Calculated properties

Within r2SCAN+rVV10, Ni2O5Pb3 (space group Cmmm, #65) is found to have a lattice constant a of 3.848 Å, a length of lattice vector b of 21.39 Å, a cell length c of 3.457 Å, a crystallographic density Dx of 9.558 g/cm3 and an average nearest-neighbor distance of 2.072 Å. Within RPA@r2SCAN, InSb is found to have an E_f of -0.17 eV/atom. Measurements on it find a formation enthalpy of -30.5 kJ/mol. Within r2SCAN+D3(BJ), AsB3In2N4 (space group Imm2, #44) is found to have a largest In–ligand distance in the first coordination shell of 2.233 Å. AlO3Si (space group P-31m, #162) was studied in SCAN, where its hole effective mass (harmonic mean over directions) equals 0.846 mₑ. Within mTASK, Ca2CdTe3 (space group Immm, #71) (cell parameters taken from Ca2MgTe3) is found to have an average electron effective mass of 0.73 mₑ. Within LDA+U, NiO8Pt3 (space group P-3m1, #164) (under biaxial strain of +2.25% in the (0001) plane) is found to have an average electron effective mass of 2.36 mₑ. Sc4Li4Te7Se (space group R3m) was studied in r2SCANh, where its theoretical band gap Eg equals 1.14 eV. Ba2PtFeZn6 (space group Fm-3m) (at 4 GPa) was studied in DFT (r2SCAN), where its N(E) within ~0.2 eV of EF equals 0.466 states/eV per atom.